First-principles data

Au₅Al (space group R32, No. 155) | PET-OMat-S (machine-learned potential) | average volume per atom 17 Å3/atom
ScTiCu2 (space group P4/mmm) | PBE+D2 | average volume per atom 16 Å3/atom
SrBi₂TiO₆ (space group R32, No. 155) | LAK | average volume per atom 17 Å3/atom
Mg5S3SeTe (space group Imm2) | LDA | average volume per atom 25 Å3/atom
zinc-blende CdSe (space group F-43m), +1.5% uniaxial strain along [001] | bond-order (force field) | average volume per atom 28 Å3/atom; vs measured: unstrained CdSe (P63mc): volume = 28.05 Å³/atom (diffraction)
TiPtSi₂ (space group Pmn2₁, No. 31) | SevenNet-l3i5 (machine-learned potential) | average volume per atom 15 Å3/atom
Sr₂Ca₂As₂O (space group Cmm2, No. 35), +2% biaxial strain in the (100) plane | r2SCAN | average volume per atom 26 Å3/atom
Ti₃CN₂ (space group C2/m, No. 12), -3% biaxial strain in the (001) plane | PBEsol | average volume per atom 9 Å3/atom
SiO₂ (space group P6₂22, No. 180), -1.5% uniaxial strain along [0001] | PBE | average volume per atom 14 Å3/atom; vs measured: unstrained SiO2 (P6222): volume = 13.23 Å³/atom (diffraction)
TlF (space group Pm-3m) | r2SCAN | average volume per atom 19 Å3/atom; vs measured: TlF (Pma2): volume = 21.63 Å³/atom (diffraction)
VGe₃ (space group Pm-3n, No. 223) | SevenNet-0 (machine-learned potential) | average volume per atom 16 Å3/atom
Ta₂W₃VC₆ (space group Cm, No. 8) | PET-MAD-S 1.6 (machine-learned potential) | average volume per atom 11 Å3/atom
Ge2SeTe (space group R-3m) | PBEsol | average volume per atom 24 Å3/atom
Ba₂CuTlO₅ (Tl-1201) | PBE | average volume per atom 16 Å3/atom; vs measured: volume = 15.71 Å³/atom (diffraction)
Ga4Al3As7 (space group R3m), R3m order with 14% unlike pairs | GFN1-xTB (tight binding) | average volume per atom 23 Å3/atom
LiAg₂Cl₆ (space group P321, No. 150) | PBEsol | average volume per atom 21 Å3/atom